compound & space group & measured & functional & E$_{form}$ [eV atom⁻¹] \\
\hline
Th$_{3}$C$_{2}$Cl & P6$_{3}$/mmc & - & r2SCAN meta-GGA & -0.91 \\
Rb2Pb4O7 & P-1 & - & HSE06 hybrid DFT & -1.06 \\
CuPtHf$_{2}$ & P2$_{1}$/m & - & r2SCAN meta-GGA & -0.70 \\
V$_{2}$Mn$_{2}$CsO$_{7}$Cl & Pma2 & - & r²SCAN+U & -2.31 \\
SbAs$_{2}$S$_{4}$ & P1 & - & r²SCAN+rVV10 & -0.14 \\
Th$_{2}$SI$_{2}$ & R$\bar{3}$m & - & rev-vdW-DF2 & -1.45 \\
Al$_{2}$AsP & P$\bar{4}$m2 & - & r²SCAN+rVV10 & -0.66 \\
ZrSc$_{4}$N$_{5}$ & I4/m & - & r2SCAN meta-GGA & -2.17 \\
MnBiO$_{3}$ & Pnma & - & r²SCAN+rVV10 & -1.74 \\
LiMn2Al8 & P21/c & - & r2SCAN meta-GGA & -0.05 \\
Ca3YMn3O3(BO3)4 & Pm & - & r²SCAN+U & -2.88 \\
CdV2O6 & Pbcn & - & r2SCAN meta-GGA & -2.28 \\
In$_{5}$La & P4/mmm & - & r2SCAN meta-GGA & -0.36 \\
IrRuPr$_{2}$Si$_{2}$ & P$\bar{4}$m2 & - & r2SCAN meta-GGA & -0.94 \\
ZnSc$_{2}$Si$_{2}$ & C2/m & - & r2SCAN meta-GGA & -0.67 \\
Ni$_{5}$ZrO$_{10}$B$_{2}$ & Pnma & - & r²SCAN+U & -2.07 \\
Ga$_{5}$Sb$_{3}$S$_{3}$ & Pmm2 & - & r²SCAN+rVV10 & -0.40 \\
wurtz-stannite GaCd$_{2}$AgS$_{4}$ & - & - & r2SCAN meta-GGA & -0.72 \\
LaMgBi2 & P4/nmm & - & DFT (PBEsol) & -0.65 \\
Ti$_{2}$PbO$_{6}$ & C2/m & - & r²SCANh & -2.54 \\
SrSe$_{3}$ & Pc & - & r²SCAN+rVV10 & -1.15 \\
FeMgP & P4/nmm & - & r2SCAN meta-GGA & -0.53 \\
InBa$_{3}$N & C2/m & - & r2SCAN meta-GGA & -0.60 \\
Y$_{2}$Pb$_{2}$O$_{7}$ & Fd$\bar{3}$m & - & r2SCAN meta-GGA & -2.31 \\
AlCoFe$_{6}$ & P4/mmm & - & r2SCAN meta-GGA & -0.14 \\
Cu$_{2}$YGe$_{2}$ & I4/mmm & - & r2SCAN meta-GGA & -0.55 \\
CuSrO$_{2}$ & Cmcm & - & r2SCAN meta-GGA & -1.95 \\
YLiGe & P$\bar{6}$2m & - & r2SCAN meta-GGA & -0.82 \\
pyrochlore V$_{2}$Lu$_{2}$O$_{7}$ & - & - & r²SCANh & -3.28 \\
monoclinic Cu$_{2}$GeS$_{3}$ & Cc & formation enthalpy -213.7 kJ/mol, or -0.3691 eV/atom (298 K, EMF with Cu4RbCl3I2 solid electrolyte) & r²SCANh & -0.45 \\
AuK$_{2}$P & Cmcm & - & r2SCAN meta-GGA & -0.60 \\
SrCuO$_{4}$ & P$\bar{1}$ & - & r²SCAN+U & -1.33 \\